Computed values

DFT (r2SCAN) gives SiB3 (triboron silicide) (space group Imma, No. 74) (remark: no self-trapped carrier was found) a hole self-trapping energy of 0.00 eV.
DFT (r2SCAN) predicts that LaTh2Sc (space group P4/mmm) has a density of 8.54 g/cm³, an energy above competing phases of 90 meV/atom, a cohesive energy of 4.87 eV/atom and a states at Fermi level of 1.44 per eV per atom.
r2SCAN+U predicts that AgMo3O10 (space group P2/c, No. 13) has a bulk modulus of 44 GPa.
r2SCAN+rVV10 predicts that the (011) surface plane of Sr2HfTe4 (space group Pbam, No. 55) has a surface energy of 0.5 J/m2.
r2SCAN+rVV10 predicts that the (011) surface plane of Sr2BiGaS5 (space group Pnma, No. 62) has a surface energy of 0.4 J/m2.
DFT (r2SCAN) gives Sc2ZrCo3Si3 (space group Pnma, No. 62) a volume of 15 Å³/atom.
r2SCAN+rVV10 predicts that the (100) surface plane of Zr2S (space group Pnma, No. 62) has a work function of 3.7 eV.
DFT (r2SCAN) gives Tb5SiSe4 (space group I4/m, No. 87) an elongation of the equilibrium shape of 1, a flatness of the equilibrium shape of 1.01, a share of the equilibrium shape on its main form of face of 52 %, a mean surface energy of the equilibrium shape of 0.69 J/m², a formation energy of a 5 nm particle of -1.754 eV per atom and a sphericity of the equilibrium shape of 0.83.
DFT (r2SCAN) predicts that ordered PtGa1.5Al0.5 (space group Pn-3m, No. 224) has a shear modulus of 30 GPa and a Young's modulus of 83 GPa.
r2SCAN+rVV10 predicts that PtTh2N2 (space group P-3m1, No. 164) has a volume of 19 Å³/atom.
hybrid DFT (HSE06) gives CuReO4 (copper(I) perrhenate) (space group Cmcm, No. 63) an energy of formation of -1.3 eV/atom.
r2SCAN+rVV10, without spin-orbit coupling, over all directions predicts that LiSbO3 (lithium metaantimonate) (space group Pnna, No. 52) has a mean electron mass of 0.44 m_e.
RPBE gives the (010) surface plane of Fe6AlB6 (space group Cmmm, No. 65) an adsorption energy of whole H2O in RPBE of -0.32 eV.
r2SCAN+rVV10 predicts that LiTaB3 (space group R-3m, No. 166) has a shear modulus of 66 GPa and a Young's modulus of 159 GPa.
DFT (r2SCAN) predicts that SnP2O6F2 (space group P-3) has a calculated least direct gap of 5.62 eV.
DFT (PBEsol) predicts that CoZn (space group Pmma) has a calculated band gap of 0.0 eV.
r2SCAN+U, at the ground state's structure gives BaSrSF2 (space group I4mm, No. 107) an estimated depth of Ce³⁺'s 5d level below the conduction band of 1.20 eV.
r2SCAN, without spin-orbit coupling, over all directions predicts that LiMg2AlS4 (space group Pmn21) has a mean electron mass of 0.32 m_e.
r2SCAN+rVV10 gives Sm3AsS3 (space group R3c, No. 161) a shear modulus of 49 GPa and a Young's modulus of 122 GPa.
r2SCAN+rVV10 gives LaSbTe (space group P4/nmm, No. 129) a density of 6.92 g/cm³, an energy above competing phases of -91 meV/atom, a cohesive energy of 4.67 eV/atom and a states at Fermi level of 0.23 per eV per atom.
DFT (r2SCAN) gives Tl2UO4 (thallium(I) uranate) (space group Cmce, No. 64) a volume of 19 Å³/atom.
Experiment gives Ge (Fd-3m) a volume of 22.64 Å³/atom (298 K, diffraction). a learned potential, on a structure that the potential relaxed and DFT didn't gives Ge (germanium) (space group Cmmm, No. 65) a volume by a learned potential, on a structure that it relaxed and DFT didn't of 23.56 Å³ per atom, a formation energy by a learned potential, on a structure that it relaxed and DFT didn't of 0.059 eV per atom and an energy above rivals by a learned potential, on a structure that it relaxed and DFT didn't of 59 meV per atom.
DFT (r2SCAN) gives the (031) surface plane of Nb6I13F (space group Aea2, No. 41) (remark: may be polar) a surface energy of 0.1 J/m2.
r2SCAN+rVV10 predicts that Ba2AgBr3 (space group P21/m, No. 11) has an energy of formation of -1.8 eV/atom.